{"formula": "β-YDS", "case": "Ge_O (site 1 of 3), sublattice concentration 1/21", "xc": "HSE06", "computed widest gap in the density of states around E_F [eV]": 3.176, "computed highest occupied to lowest unoccupied eigenvalue gap [eV]": 2.214}
{"formula": "Ba2BiTaO6", "sg": "R-3, rhombohedral", "case": "Sn_Ta, sublattice concentration 1/4", "xc": "SCAN+rVV10", "remark": "doubtful", "computed widest gap in the density of states around E_F [eV]": 2.179, "observed": "Ba2BiTaO6 (R-3): band gap = 3.2 eV (film, 40 nm, optical absorption)"}
{"formula": "FrNa2AsS4", "sg": "I-42m, tetragonal", "case": "Te_S, sublattice concentration 1/16", "xc": "r²SCANh", "computed widest gap in the density of states around E_F [eV]": 2.704, "computed highest occupied to lowest unoccupied eigenvalue gap [eV]": 2.704}
{"formula": "Hg2Zn6S5Se3", "sg": "R3m, rhombohedral", "xc": "PBEsol0", "computed widest gap in the density of states around E_F [eV]": 1.408, "computed highest occupied to lowest unoccupied eigenvalue gap [eV]": 1.408}
{"formula": "zinc-blende CdS", "sg": "F-43m", "case": "Zr substituting for Cd, 1 in 16", "xc": "r2SCAN", "remark": "doubtful: the moment doesn't fit the electron count, so bands are partly filled on this k-mesh", "computed widest gap in the density of states around E_F [eV]": 1.692, "computed highest occupied to lowest unoccupied eigenvalue gap [eV]": 0.000, "observed": "undoped CdS (sphalerite, F-43m): band gap = 2.4 eV"}
{"formula": "SrCaSSe", "sg": "R3m, rhombohedral", "case": "V_Sr^0, 28-site supercell", "xc": "r2SCAN", "remark": "doubtful: the moment doesn't fit the electron count, so bands are partly filled on this k-mesh", "computed widest gap in the density of states around E_F [eV]": 2.736, "computed highest occupied to lowest unoccupied eigenvalue gap [eV]": 0.000}
{"formula": "monoclinic silver(I) carbonate", "case": "Bi_Ag, sublattice concentration 1/12", "xc": "DD-RSH-CAM", "computed widest gap in the density of states around E_F [eV]": 2.564, "computed highest occupied to lowest unoccupied eigenvalue gap [eV]": 2.564, "observed": "undoped Ag2CO3 (monoclinic, P21/m): band gap = 2.5 eV"}
{"formula": "Rb2LiLuCl6", "sg": "Fm-3m, cubic", "case": "O_Cl, sublattice concentration 1/24", "xc": "DD-r²SCANH", "remark": "doubtful", "computed widest gap in the density of states around E_F [eV]": 5.662}
{"formula": "Fr4IrO4", "sg": "C2/m, monoclinic", "xc": "HSE06", "remark": "not the ground state; doubtful", "computed widest gap in the density of states around E_F [eV]": 2.023}
{"formula": "CTAS (Ca3Al3Si2TaO14)", "xc": "HSE06", "computed widest gap in the density of states around E_F [eV]": 6.429, "computed highest occupied to lowest unoccupied eigenvalue gap [eV]": 6.429}
{"formula": "Tl3TaS3Se", "sg": "R3m, rhombohedral", "case": "V_Tl^0, 32-site supercell", "xc": "BEEF-vdW", "computed widest gap in the density of states around E_F [eV]": 2.406, "computed highest occupied to lowest unoccupied eigenvalue gap [eV]": 0.000}
{"formula": "LiCdBO3", "sg": "P-6", "case": "neutral Cd vacancy, 36-atom cell", "xc": "r²SCAN+rVV10", "computed widest gap in the density of states around E_F [eV]": 2.631, "computed highest occupied to lowest unoccupied eigenvalue gap [eV]": 0.000}
{"formula": "Na2PdSe2", "sg": "Cmc21, orthorhombic", "xc": "DD-RSH-CAM", "computed widest gap in the density of states around E_F [eV]": 1.981, "computed highest occupied to lowest unoccupied eigenvalue gap [eV]": 1.981}
{"formula": "AgAlSiO4", "sg": "I-4, tetragonal", "xc": "r2SCAN", "computed widest gap in the density of states around E_F [eV]": 2.693, "computed highest occupied to lowest unoccupied eigenvalue gap [eV]": 2.693}
{"formula": "chalcocyanite (copper sulphate)", "xc": "HSE12s", "remark": "not the ground state; doubtful", "computed widest gap in the density of states around E_F [eV]": 5.149}
{"formula": "MgCdZn2Se4", "sg": "I-42m", "case": "Ag substituting for Mg, 1 in 5", "xc": "HSE06", "remark": "doubtful: a missing or small moment may come from starting with too little spin, or none", "computed widest gap in the density of states around E_F [eV]": 1.993, "computed highest occupied to lowest unoccupied eigenvalue gap [eV]": 0.000}
{"formula": "CdI2-type hafnium disulphide", "case": "Re_Hf, sublattice concentration 1/9", "xc": "r2SCAN", "computed widest gap in the density of states around E_F [eV]": 0.876, "computed highest occupied to lowest unoccupied eigenvalue gap [eV]": 0.876, "observed": "undoped HfS2 (1T octahedral layered, P-3m1): band gap = 1.96 eV"}
{"formula": "InTaOBr4", "sg": "P1, triclinic", "case": "H_i^0, 28-site supercell", "xc": "HSE06", "computed widest gap in the density of states around E_F [eV]": 1.309, "computed highest occupied to lowest unoccupied eigenvalue gap [eV]": 0.000}
{"formula": "Cd6Zn2Se5Te3", "sg": "P3m1, trigonal", "case": "Sb_Se (site 2 of 5), sublattice concentration 1/15", "xc": "r²SCAN+D3(BJ)", "remark": "doubtful", "computed widest gap in the density of states around E_F [eV]": 0.545}
{"formula": "Na2AuBi", "sg": "Cmcm", "case": "Se substituting for Bi, 1 in 8", "xc": "HSE06", "computed widest gap in the density of states around E_F [eV]": 0.548, "computed highest occupied to lowest unoccupied eigenvalue gap [eV]": 0.000}
{"formula": "InGa4AsSb4", "sg": "Cm", "case": "neutral Ga vacancy (site 1 of 4), 30-atom cell", "xc": "HSE06", "computed widest gap in the density of states around E_F [eV]": 0.411, "computed highest occupied to lowest unoccupied eigenvalue gap [eV]": 0.000}
{"formula": "Mn4SnO8", "sg": "C2/m, monoclinic", "xc": "HSE06", "remark": "not the ground state", "computed widest gap in the density of states around E_F [eV]": 2.300, "computed highest occupied to lowest unoccupied eigenvalue gap [eV]": 2.300, "maximum site-projected spin moment [Bohr magnetons]": 3.805}
{"formula": "Ga2AlN3", "sg": "Pm, monoclinic", "case": "Mg_Al (site 2 of 2), sublattice concentration 1/8", "xc": "HSE06", "remark": "doubtful: a missing or small moment may come from starting with too little spin, or none", "computed widest gap in the density of states around E_F [eV]": 3.598, "computed highest occupied to lowest unoccupied eigenvalue gap [eV]": 0.000, "total spin moment per cell [Bohr magnetons]": 0.000, "maximum site-projected spin moment [Bohr magnetons]": 0.000, "observed": "Ga2AlN3 (alloy, P63mc): band gap = 4.09 eV (film, photoluminescence peak)"}
{"formula": "RbMgIrCl6", "sg": "P312", "case": "neutral Kr interstitial, 27-atom cell", "xc": "HSE06", "computed widest gap in the density of states around E_F [eV]": 3.730, "computed highest occupied to lowest unoccupied eigenvalue gap [eV]": 3.730}